Computed values

ZrS2 in P21/c, (010) surface, 6.3 Å film by PBE0@PBE → computed band gap 2.49 eV [measured: bulk ZrS2 (P-3m1): band gap 1.78 eV (single crystal, optical absorption)]
delafossite LaCuO2 in R-3m, (11-20) surface, 5.7 Å film by HSE06 → computed band gap 3.01 eV
NbCo2Al in P4/mmm, (110) surface, 7.9 Å film by PBEsol → computed band gap 0.00 eV
(112̄0)-oriented ferroelectric lithium metaniobate surface, 10.3 Å thick by HSE06@PBE → computed band gap 5.05 eV [measured: bulk LiNbO3 (R3c): band gap 4.0 eV (approximate)]